| crystal | space group | case | functional | volume [Å³/atom] | lab value |
|---|---|---|---|---|---|
| intermetallic Co2PtPd | #47 | - | DFT (PBEsol) | 13 | - |
| RbCl2 | I4/mmm | +1.5% biaxial strain in the (110) plane | hybrid DFT (HSE06) | 40 | - |
| strontium palladium arsenide Sr2Pd4As3 | #119 | - | DFT (r2SCAN) | 21 | - |
| magnesium cadmium mercury selenide MgCdHg2Se4 | #2 | - | PET-MAD-S 1.6 (machine-learned potential) | 27 | - |
| RhCoAl2 | Fm-3m | - | DFT (r2SCAN) | 12 | - |
| scandium cobalt ruthenium carbide Sc4CoRu3C8 | #121 | at 3 GPa | DFT (r2SCAN) | 11 | - |
| beta-gallium mononitride | - | +1.6% uniaxial strain parallel to [110] | GFN1-xTB (tight binding) | 13 | unstrained GaN (P63mc): volume 11.52 Å³/atom (diffraction) |
| intermetallic Pt2Zn | #227 | - | DFT-LDA | 16 | - |
| intermetallic Ta2WMo6 | #12 | -2% uniaxial strain parallel to [001] | hybrid DFT (HSE06) | 16 | - |
| Ag2Sb2MnSe6 | #12 | - | MACE-MPA-0 (machine-learned potential) | 25 | - |
| silver chloride AgCl3 | #166 | - | hybrid DFT (HSE06) | 28 | - |
| NiAu2 | Cmcm | - | MACE-MPA-0 (machine-learned potential) | 16 | - |